Sc₂Te₃ (R3̄m) / LAK / calculated min. direct gap 1.352 eV
rock-salt BaO (Fm3̄m), (110) face, 11.7 Å thick / r²SCAN+D3(BJ) / calculated min. direct gap 2.187 eV [experiment: bulk BaO (NaCl type, Fm-3m): smallest direct gap = 3.98 eV (single crystal, 2 K, direct gap at X point)]
ZnCdTe₂, thin film exposing the (110) face, approximately 9 Å thick, with Se on the outermost Te sites / HSE06@PBE / calculated min. direct gap 1.992 eV
monoclinic ZrO₂ (P2₁/c), (010) face, 5.2 Å thick / HSE06@PBE / calculated min. direct gap 3.693 eV [experiment: bulk ZrO2 (monoclinic, P21/c): smallest direct gap = 5.3 eV (electron energy loss spectroscopy)]
9R-ZnS (R3m) / HSE06+D3(BJ) / calculated min. direct gap 3.672 eV [experiment: ZnS (zinc blende, F-43m): band gap = 3.68 eV (direct, bulk)]
rock-salt AgCl, (001) face, 5.4 Å thick / PBE0@PBE / calculated min. direct gap 4.588 eV [experiment: bulk AgCl (Fm-3m): smallest direct gap = 5.1 eV (roughly, at an unstated temperature, from the absorption edge)]
InBiSe₃ (P2₁/m) / PBE0@PBE / calculated min. direct gap 1.411 eV
beta-Cu2HgI4 (I-42m), (101) surface, 16.7 Å film / DFT-PBE / calculated min. direct gap 0.821 eV [experiment: Cu2HgI4 (I-42m): band gap = 1.96 eV (film, optical measurement)]
MgCdZn2O4 (Cm), (010) surface, 6.8 Å film / HSE06@PBE / calculated min. direct gap 2.994 eV
AuNaO₂ (C2/m), (100) face, 6.0 Å thick / PBE0@PBE / calculated min. direct gap 4.008 eV
HfY₂GeO₇ (Cm) / HSE06@PBE / calculated min. direct gap 6.123 eV
KSbSe₂ (P2/c), (001) face, 18.8 Å thick / SCAN / calculated min. direct gap 1.217 eV
AlCl₃ (C2/m), nanosheet, 5L / PBE0@PBE / calculated min. direct gap 7.481 eV
Mg3Zn2HgO6 (C2), (100) surface, 14.7 Å film / DFT-PBEsol / calculated min. direct gap 1.229 eV
AlInN₂ (I4̄2d) / PBE0@PBE / calculated min. direct gap 3.129 eV [experiment: Al0.5In0.5N (alloy, wurtzite, P63mc): optical gap = 2.56 eV (film, sputtered on sapphire, degenerate n-type 10^20-10^21 cm-3, Burstein-Moss shifted)]
Sn3S2Se4 (Cm), sheet, 1 layer / HSE06@PBE / calculated min. direct gap 1.485 eV
chalcopyrite InCuTe₂, (110) face, 8.9 Å thick / HSE03 / calculated min. direct gap 1.256 eV [experiment: bulk InCuTe2 (chalcopyrite, I-42d): band gap = 0.95 eV (298 K)]
α-SnS, nanosheet, number of layers: 1 / HSE06@PBE (remark: doubtful) / calculated min. direct gap 2.230 eV [experiment: bulk SnS (alpha-SnS, orthorhombic Pnma): smallest direct gap = 1.3 eV (single crystal, 300 K, spectroscopic ellipsometry)]
InYB₂N₄ (Cm) / HSE06@PBE / calculated min. direct gap 1.879 eV
PbSnGe₂ (P3m1), (112̄0) face, 8.9 Å thick / PBE+D3 / calculated min. direct gap 0.581 eV
In2NSb (R3m), (11-20) surface, 3.9 Å film / RPBE / calculated min. direct gap 1.247 eV
tetragonal HfO₂, (100) face, 19.7 Å thick / vdW-DF-cx / calculated min. direct gap 3.833 eV [experiment: bulk HfO2 (monoclinic, P21/c): smallest direct gap = 5.61 eV (powder, 300 K, diffuse reflectance)]
AlGa₂Sb₃ (Imm2), (100) face, 8.8 Å thick / HSE06@PBE / calculated min. direct gap 1.365 eV
rucklidgeite (Bi₂PbTe₄) / DFT-HSE06 / calculated min. direct gap 0.973 eV